Calculated properties

crystal, symmetry, case, method, result, measured
Eu(SeO3)Cl, Pnma, -, r2SCAN meta-GGA, rms vibrational amplitude of europium along a single axis at T = 0 K 0.036 Å; rms vibrational amplitude of selenium along a single axis at T = 0 K 0.042 Å; rms vibrational amplitude of chlorine along a single axis at T = 0 K 0.071 Å; rms vibrational amplitude of oxygen along a single axis at T = 0 K 0.068 Å, -
CdAl4As4Se, R3m, -, r2SCAN+SOC, thermoelectric power of the undoped crystal at 900 K -515 uV/K, -
RhPS, P213, 600 K, r2SCAN meta-GGA, κph 19 W/mK; isotopically pure κph 20 W/mK; lattice thermal conductivity of a polycrystal with 100 nm grains 11 W/mK; lattice heat diffusivity 7.5 mm²/s; constant-volume heat capacity 2.60 MJ/(m³ K); anharmonic phonon line width in % of frequency (heat-capacity-weighted average) 0.62, -
Cd3TeS2, Fdd2, -, r2SCAN+rVV10, highest phonon frequency ω_max 294 1/cm; highest zone-centre LO frequency 294 1/cm; average phonon frequency 149 1/cm; Debye temperature from the mean phonon frequency 285 K; maximum phonon gap width Δω_max 76 1/cm; E_ZPE 27.6 meV/atom, -
kyanite (Al2SiO5), -, -, r2SCAN meta-GGA, Fröhlich α (electrons) 1.64; electron polaron binding energy Ep 174 meV; electron polaron effective mass 0.57 m_0; αh 4.20; hole polaron binding energy 463 meV; polaron effective mass mp* (holes) 8.1 m_0, -
ilmenite CdTiO3, -, -, r2SCAN meta-GGA, rms vibrational amplitude of cadmium along a single axis at T = 298 K 0.080 Å; rms vibrational amplitude of titanium along a single axis at T = 298 K 0.069 Å; rms vibrational amplitude of oxygen along a single axis at T = 298 K 0.081 Å, -
Sr4IrO6, R-3c, -, r2SCAN meta-GGA, relative volume increase due to zero-point motion 0.70 % of volume; equilibrium volume at 300 K 15.02 Å³ per atom; crystal density (300 K) 6.42 g/cc; static-lattice bulk modulus 106 GPa; B(0 K) 103 GPa; B(300 K) 100 GPa, volume = 14.79 Å³/atom (diffraction)
BaPt(SO4)2, C2/m, -, r2SCAN meta-GGA, specific heat cv at 298 K 0.378 kJ/(kg K), -